First-principles data

BaLaAlO4 [I4mm]
functional: r2SCAN
ρ: 6.41 g/cm³
formation energy with respect to competing phases: 78 meV per atom
cohesion energy: 6.32 eV atom⁻¹

K$_{3}$Au$_{5}$Tl [Imma, orthorhombic]
functional: r2SCAN
ρ: 9.14 g/cm³
formation energy with respect to competing phases: -5 meV per atom
cohesion energy: 2.75 eV atom⁻¹
electronic density of states at the Fermi level N(E$_{F}$): 0.275 per eV per atom

CsCu3TiS4 [Pma2]
functional: PBE
formation enthalpy: -0.9 eV atom⁻¹

Cs$_{3}$Li$_{2}$F$_{5}$ [Amm2, orthorhombic]
functional: r²SCAN0
theoretical smallest valence-to-conduction band separation at the same k-point: 8.27 eV
ρ: 4.02 g/cm³
formation energy with respect to competing phases: 111 meV per atom

β-Li$_{3}$AsO$_{4}$
functional: HSE06
magnetic moment per atom: 0.0 μB per atom

LiLuO2 [Fd-3m]
functional: HSE06
theoretical VBM–CBM gap: 5.8 eV

Sn$_{2}$ClF$_{7}$ [P4mm, tetragonal]
functional: r²SCAN+rVV10
shear modulus G: 28 GPa
elastic modulus: 67 GPa

TiO$_{2}$-II
functional: HSE06
theoretical VBM–CBM gap: 4.2 eV
expt.: TiO2 (Pbcn): band gap = 3.18 eV (powder, nanostructure, valence-loss EELS and UV-VIS diffuse reflectance)

Zn$_{2}$(NH$_{2}$)P [C2, monoclinic]
functional: r2SCAN
formation enthalpy: -0.3 eV atom⁻¹

Hf$_{5}$Ge$_{3}$ [P6$_{3}$/mcm, hexagonal]
functional: r2SCAN
V/N: 19 Å3/atom

AgTe$_{2}$Br [P2$_{1}$/c, monoclinic]
functional: r²SCAN+rVV10
formation enthalpy: -0.2 eV atom⁻¹

B$_{2}$CS [Pna2$_{1}$, orthorhombic]
functional: HSE06
theoretical smallest valence-to-conduction band separation at the same k-point: 2.35 eV